Simulation summary

With Boltzmann equation in PET-MAD, on a structure that the potential relaxed and DFT didn't, we obtain for TlLiTe2 (I-42d) (temperature: 300) a proportion of lattice thermal conductivity due to interband phonon tunnelling at 300 K (Boltzmann transport, machine-learned interatomic potential) of 5.00 %, a fractional four-phonon scattering rate Γ4/Γ_tot of heat-carrying phonons at 300 K from the Boltzmann transport equation (BTE) using an ML interatomic potential of 22.0 %, a MFP below which phonons contribute 50% of κ_lat at 300 K (ML potential, BTE) of 43.7 nm, a κL along a at 300 K (MLIP, BTE) of 0.99 W m-1 K-1, a κph,b (300 K, MLIP + BTE) of 0.99 W m-1 K-1 and a lattice thermal conductivity κL in the c direction at 300 K from the phonon BTE with a machine learning interatomic potential of 1.08 W m-1 K-1. With r2SCAN+rVV10, we obtain for AlGaAgNaO4 (P3m1) an atomic volume of 10.5 Å3/atom. Calculations on CdI2-type HfSe2 with G₀W₀@r2SCAN (with r2SCAN's spin-orbit coupling added) yield a calculated minimum direct band gap (G0W0+SOC) of 2.12 eV and a lowest direct bandgap relative to the fundamental bandgap (one-shot GW with spin-orbit interaction) of 1.06 eV. With DFT-HSE06, we obtain for Ga2NiAg2Te5 (Cm) (remark: the magnetic order is undecided) a magnetic moment of 0.16 μ_B/atom. With DFT-r2SCAN, we obtain for Li2NdAgBi (P4/nmm) an atomic volume of 22.2 Å3/atom. With DFT-r2SCAN, we obtain for Al15ZrTb4 (R-3m) a heat of formation of -0.46 eV per atom. With DFT-r2SCAN, we obtain for TiHf3O8 (I-42m) an ε∞ of 5.00, a lowest optical phonon frequency at Γ of 64 cm-1, a highest Γ-point phonon frequency including LO–TO splitting of 792 cm-1 and a mean polar phonon frequency of 102 cm-1. Calculations on BeZn3Si2O8 (R3) with DFT-r2SCAN yield a bulk modulus K of 146 GPa. With the Boltzmann equation for a metal (r2SCAN, scaled by Ziman's formula, with PBEsol's spin-orbit correction), we obtain for Pt3RhW2 (Pmn2_1) a r2SCAN Ziman electron-phonon resistivity at 77 K, SOC-corrected where applicable of 11.86 μΩ-cm. Calculations on pyrochlore Ti2Y2O7 with DFT-r2SCAN yield a magnetic moment of 0.00 μ_B/atom. Calculations on Zn2Ba2BrF7 (P2_1/m) with DFT-r2SCAN yield a calculated smallest direct gap of 4.51 eV. Calculations on TiN2 (P-6m2) with DFT-r2SCAN yield an atomic volume of 9.7 Å3/atom. With DFT-r2SCAN, we obtain for the (010) surface of TaHf2ScO8 (Immm) an ionisation energy of 7.75 eV. With DFT-r2SCAN, we obtain for the (10-12) surface of ZrYB4 (P6/mmm) a surface formation energy of 2.37 J/m2. Calculations on Fe-langasite NbFe3Sr3Si2O14 with r2SCAN+U (remark: the magnetic order is undecided) yield a maximum local magnetic moment of 3.82 μB, a spontaneous magnetization of 0.19 T and an energetic preference for ferromagnetism over the lowest-lying alternative ordering of -24 meV per magnetic atom. Experiment gives it an ordered moment of 3.87 μB (for Fe, 1.8 K, neutron powder diffraction). Calculations on TiW6Re3 (P4/nmm) with r2SCAN, from the optical spectrum yield a free-carrier plasma energy of 4.08 eV. Calculations on chalcopyrite CdSiAs2 (I-42d) with HSEsol yield an εs of 12.7. Calculations on Sn2Pb3 (Cmcm) with linear response in PBEsol yield a λe-ph of 1.29. With r2SCAN+rVV10, we obtain for AgNa3GeTe4 (P-43n) an atomic volume of 30.2 Å3/atom. Calculations on WBO4 (Amm2) with r2SCAN+U yield a magnetic moment of 0.00 μ_B/atom. With DFT-r2SCAN, we obtain for Hf2SnO6 (P21/c) a heat of formation of -3.12 eV per atom. With DFT-r2SCAN, we obtain for Be4RuCo3 (Fmm2) (remark: the magnetic order is undecided) a magnetic moment of 0.48 μ_B/atom. With DFT-PBEsol, we obtain for the (100) surface of PdNiLiSb (P4/nmm) (spin-restricted) an E_vac − EF of 4.13 eV. Calculations on MgDy2Si2 (P4/mbm) with DFT-r2SCAN yield a shear modulus of 65 GPa and an elastic modulus of 155 GPa. Calculations on GaInTe2 (R3m) (temperature: 600, bands: hse06, carriers: electrons, doping: 19) with strained cells' levels (r2SCAN, without spin-orbit coupling) yield a CBM deformation potential E_def of 2.2 eV. With HSEsol, we obtain for HgAs2 (Pna2_1) an atomic volume of 26.4 Å3/atom. Calculations on Al3La4 (I4/mmm) with DFT-r2SCAN yield an atomic volume of 29.4 Å3/atom. With a learned potential, on a structure that the potential relaxed and DFT didn't, we obtain for CoFe4ScSi4 (R3m) a volume after relaxation with a machine-learning interatomic potential instead of DFT of 11.13 Å3/atom, a ΔEf with both energy and relaxation from an ML potential instead of DFT of -0.397 eV per atom and a MLIP energy above competing phases (MLIP-relaxed structure, no DFT relaxation) of 105 meV/atom. Calculations on Ti2AgLaO6 (R32) with r2SCAN with the gap of HSE06, with independent particles yield an extinction coefficient k of the film at 532 nm of 0.00 and a film RI at 532 nm of 2.53. With r2SCAN, with a core hole, we obtain for Sc4ZnN3 (P6_3/mmc) a mean EB(Sc 2p3/2) with the core hole included of 398.65 eV and a maximum Sc 2p3/2 BE difference between sites of 0.20 eV. Calculations on RbK4Ba (P-3m1) with r2SCAN, from the Fermi surface yield a mean plasma frequency of 3.27 eV. With r2SCAN+rVV10, we obtain for P4S6 (P2_1/c) a lattice thermal conductivity along the most conductive direction at 300 K (dispersion-corrected r2SCAN) of 0.60 W m-1 K-1.